VSnS4 (P2/m) | r2SCAN+rVV10 (remark: not the ground state) | net magnetic moment μ: 0.00 μB/atom
ZrTiO4 (P-4m2), under 8 GPa | DFT (PBEsol) (remark: doubtful) | me*: 0.94 mₑ
VFeSb (F-43m) | WC | elastic tensor component C11: 301.2 GPa | elastic tensor component C12: 105.9 GPa
In3GaSb3As (Amm2) | r2SCAN meta-GGA | volume per atom: 32.0 Å³/atom
T′-Pr2CuO4 (I4/mmm), (001) biaxial strain, ε = +1% | DFT (PBE) | volume per atom: 13.6 Å³/atom; vs experimental value: unstrained Pr2CuO4 (I4/mmm): volume = 13.69 Å³/atom (diffraction)
Be3ZnO3Se (Pm), [100] axis strained uniaxially by -1.5% | DFT (PBEsol) (remark: doubtful) | hole effective mass (harmonic mean over directions): 0.429 mₑ
SnWO5 (Amm2) | DFT (PBEsol) | volume per atom: 14.0 Å³/atom
Li2BiNbO6 (Amm2) | DFT (PBE) (remark: doubtful) | me*: 0.65 mₑ